crystal & space group & case & functional & remark & result & experiment \\
\hline
wurtzite aluminum nitride & - & shear strain of +3.38% between the [11$\bar{2}$0] and [1$\bar{1}$00] directions & HISS & - & computed smallest direct gap 6.758 eV; hole mass (harmonic mean over directions) 0.699 m_e; energy relative to the unstrained cell 5.183 meV/atom; shear stress 4.796 GPa & unstrained AlN (wurtzite, P63mc): band gap 6.2 eV (298 K) \\
triclinic C$_{6}$H$_{4}$F$_{4}$Br$_{2}$P$_{2}$ & P$\bar{1}$ & at 4.5 gigapascals & LDA & - & computed smallest direct gap 2.622 eV & - \\
monoclinic SnGe$_{5}$SeTe$_{5}$ & Cm & uniaxial [001] strain of +3% & HSE06 & doubtful: the cells may differ in a second way, such as a distortion that only some of them made, so their differences needn't come from the stated change & computed smallest direct gap 0.856 eV & - \\
rhombohedral BiLi$_{2}$TlCl$_{6}$ & R$\bar{3}$ & - & SCAN0 & - & computed smallest direct gap 5.152 eV & - \\
monoclinic SnHgLi$_{2}$S$_{2}$Te$_{2}$ & C2 & - & HSE06 & - & computed smallest direct gap 1.890 eV & - \\
tetragonal GaZn$_{2}$AgO$_{4}$ & I$\bar{4}$2m & at 8 gigapascals & HSEsol & - & computed smallest direct gap 1.884 eV & - \\
wolframite-type ScTaO4 & P2/c & +1.2% uniaxial strain along [010] & SCAN & - & computed smallest direct gap 4.602 eV & - \\
monoclinic Hf$_{2}$Zr$_{2}$S$_{7}$Se & Cm & at 4 gigapascals & MS0 & - & computed smallest direct gap 0.530 eV & - \\
monoclinic HgSb$_{2}$SeSCl$_{2}$ & Cm & (100) biaxial strain, ε = -1% & GW (G0W0@HSE06) & - & computed smallest direct gap 2.442 eV & - \\
Cd3Zn2STe4 & Cm & - & HSE06 & - & computed smallest direct gap 1.584 eV; shear modulus (Hill average) 18.84 GPa; Young's modulus (Hill average) 49.65 GPa; Poisson's ratio (Hill average) 0.318; longitudinal speed of sound in a polycrystal 3.583 km/s; transverse speed of sound in a polycrystal 1.852 km/s & - \\
monoclinic indium oxide & C2/m & - & GW (G0W0@r2SCAN) & - & computed smallest direct gap 1.766 eV & In2O3 (cubic bixbyite, Ia-3): band gap 2.9 eV \\
HgZn5Se4Te2 & P31m & - & mTASK & - & computed smallest direct gap 1.685 eV & - \\
CaZrNb2O8 & I-4m2 & - & DD-r2SCANH & - & computed smallest direct gap 5.683 eV; median energy of the optical transitions 10.34 eV & - \\
trigonal Mg$_{2}$SiS$_{4}$ & P$\bar{3}$m1 & uniaxial [11$\bar{2}$0] strain of -1% & LDA & - & computed smallest direct gap 2.065 eV & - \\
triclinic C$_{16}$H$_{15}$ & P$\bar{1}$ & at 1 gigapascals & DD-RSH-CAM & - & computed smallest direct gap 2.300 eV & - \\
Hg2TeS & P1 & +2.4% uniaxial strain along [100] & HSE06 & - & computed smallest direct gap 1.427 eV & - \\
Rb2K2ZnBi2 & R-3m, no. 166 & - & HSE06 & - & computed smallest direct gap 0.989 eV; hole mass (harmonic mean over directions) 1.258 m_e & - \\
Y4SiO8 & C2/m & - & HSE06 & - & computed smallest direct gap 5.216 eV & - \\
rhombohedral cesium lead bromide & R$\bar{3}$c & - & HSE06 & - & computed smallest direct gap 2.662 eV; energy relative to the Pnma structure 1.69 meV/atom & - \\
orthorhombic ZnCaSrS$_{3}$ & Cmcm & - & HSE06 & - & computed smallest direct gap 3.619 eV & - \\
monoclinic C$_{14}$H$_{8}$Te$_{2}$ & P2$_{1}$/c & - & DD-r2SCANH & - & computed smallest direct gap 3.604 eV & - \\
CH5NO2 & Pc & at 4 GPa & DD-RSH-CAM & - & computed smallest direct gap 9.190 eV & - \\
Sn5Ge3O8 & P4mm & +1.5% biaxial strain in the (001) plane, other dimensions held & HSE06@PBE & - & computed smallest direct gap 1.288 eV & - \\
Ag2Mo2O7 & P-1 & +1% biaxial strain in the (100) plane & GW (G0W0@r2SCAN) & - & computed smallest direct gap 3.653 eV & unstrained Ag2Mo2O7 (P-1): smallest direct gap 2.71 eV (diffuse reflectance) \\